## delafossite CuAlO₂ in R3̄m
HSE06 results
volume: 10.0 A^3/atom
observed: volume 10.04 Å³/atom (diffraction)

## Ba₂RuH₆ in Fm3̄m
r²SCAN results
volume: 14.4 A^3/atom

## ZrCoBi in F4̄3m
HSE06 results
calculated electronic band gap: 1.31 eV

## YCCl in C2/m
r2SCAN+rVV10, for the best-conducting or the mean polarisation results
energy of the lowest-lying plasmon mode for the most conducting or the mean polarization: 2.63 eV